Calculated properties

InAu2 in P63/mmc, hexagonal
functional: RPBE
electronic density of states near the Fermi level (within about 0.2 eV): 0.238 states/eV per atom

Pt2InP in Pmn21, -2% uniaxial strain along [001]
functional: PBEsol
electronic density of states near the Fermi level (within about 0.2 eV): 0.327 states/eV per atom
E_strained − E_unstrained: 3.020 meV per atom
applied uniaxial stress (σ > 0 for tension): -2.804 GPa

Si2CGe in R3m, rhombohedral
functional: PBE
electronic density of states near the Fermi level (within about 0.2 eV): 0.215 states/eV per atom
average electron speed at the Fermi level: 6.269 10⁵ m/s

GaZn4Ni5 in P4/m, tetragonal, uniaxial strain ∥ [001]: -3.6%
functional: r2SCAN
electronic density of states near the Fermi level (within about 0.2 eV): 0.409 states/eV per atom
E_strained − E_unstrained: 5.971 meV per atom
applied uniaxial stress (σ > 0 for tension): -5.272 GPa

FeAl in Pm-3m, +1.2% biaxial strain in the (001) plane
functional: LDA
electronic density of states near the Fermi level (within about 0.2 eV): 1.034 states/eV per atom
average electron speed at the Fermi level: 3.245 10⁵ m/s
spin polarisation in the vicinity of the Fermi level: -73.95 %
largest atomic spin magnetic moment: 0.756 Bohr magnetons
E_strained − E_unstrained: 3.194 meV per atom
average in-plane stress (tensile positive): 3.414 GPa
expt.: unstrained FeAl (Pm-3m): ordered moment = 0 μB (for Fe)

IrOsSe4 in P2/m, monoclinic
functional: r²SCAN+rVV10
electronic density of states near the Fermi level (within about 0.2 eV): 0.944 states/eV per atom

Cu in Fm-3m, cubic
functional: LDA
electronic density of states near the Fermi level (within about 0.2 eV): 0.295 states/eV per atom
average electron speed at the Fermi level: 11.00 10⁵ m/s

MgLiP in P4/nmm, tetragonal
functional: PBE+D3(BJ)
remark: doubtful
electronic density of states near the Fermi level (within about 0.2 eV): 0.041 states/eV per atom

WHfCSi in R3m, rhombohedral
functional: LDA
electronic density of states near the Fermi level (within about 0.2 eV): 0.311 states/eV per atom
average electron speed at the Fermi level: 3.543 10⁵ m/s

AuAg2Sn in P3m1
functional: PBE
remark: doubtful
electronic density of states near the Fermi level (within about 0.2 eV): 0.317 states/eV per atom

PtLi2 in P63/mmc, hexagonal
functional: SCAN
electronic density of states near the Fermi level (within about 0.2 eV): 0.121 states/eV per atom

Sn2CSi in P3m1, trigonal
functional: PBEsol
electronic density of states near the Fermi level (within about 0.2 eV): 0.181 states/eV per atom
average electron speed at the Fermi level: 3.888 10⁵ m/s